First-principles data

CoPt2Cu [C2/m] by HSE12 → theoretical band gap 0.00 eV
trigonal BSF [P3m1], on the lattice of BSeF by r2SCAN+rVV10 → theoretical band gap 4.16 eV
tetragonal CdCaK2P2 [P-4m2] by HSEsol → theoretical band gap 1.64 eV
orthorhombic ordered NaIn0.5Ga0.5H2 [Amm2], +2.4% uniaxial strain along [001], other dimensions held by GW (G₀W₀@r2SCAN) → theoretical band gap 1.95 eV
Al2Se2Te [Immm] by HSE06 → theoretical band gap 0.41 eV
RbLiZnS2 [C2/c], +4.5% biaxial strain in the (100) plane by HISS → theoretical band gap 3.96 eV
monoclinic BaAuNaTeSe [P2], -0.8% uniaxial strain along [010] by HSE06 → theoretical band gap 2.72 eV
Pd2In3 [P-3m1], -1% uniaxial strain along [11-20] by r2SCAN → theoretical band gap 0.00 eV
trigonal Be5HgS3Se3 [P3m1] by HSE06 → theoretical band gap 2.30 eV
orthorhombic GaHg2AgSe2S2 [Fmm2] by HSE06 → theoretical band gap 0.89 eV
hexagonal CuHfGe [P6_3mc], on the lattice of HfCuSn by r2SCAN+SOC → theoretical band gap 0.00 eV
2H-tungsten diselenide, +1.8% shear strain between [11-20] and [0001] by HSE12 → theoretical band gap 1.66 eV; vs expt.: unstrained WSe2 (P63/mmc): band gap 1.23 eV
monoclinic BiKO2 [C2/c], +3% biaxial strain in the (010) plane by HSE06 → theoretical band gap 2.69 eV
AlNbO4 [I41md] by r2SCAN → theoretical band gap 2.60 eV
cubic Li2ZrY [Fm-3m] by HISS → theoretical band gap 0.00 eV
rhombohedral ordered Ga0.25Al0.75N [R3m], at 8 GPa by r2SCAN → theoretical band gap 3.51 eV; vs expt.: Ga0.25Al0.75N (alloy, wurtzite, P63mc): band gap 5.25 eV (film, 300 K, deep-UV photoluminescence)